Calculated properties

Calculations on Cu2Sb-type MnAlGe (space group P4/nmm) with DFT-r2SCAN yield a largest atomic moment of 2.56 μB, a magnetisation of 0.62 T and a lead of parallel spins over the best other order of 25 meV per magnetic atom. When it is measured, the ordered moment is 1.4 μB (powder, for Mn, neutron diffraction) and the saturation magnetisation is 0.369 T (tetragonal, single crystal, 298 K, magnetization curves). With DFT-r2SCAN, we obtain for Na₂CdSiO₄ (space group I4̄2m) an energy of formation of -2.2 eV per atom. With DFT-r2SCAN, we obtain for Na4GaAl2Ge3O12Br (space group Cc) a bulk modulus of 56 GPa. With r2SCAN+rVV10, we obtain for PtSnTe (space group Pca21) a computed least direct gap of 0.24 eV.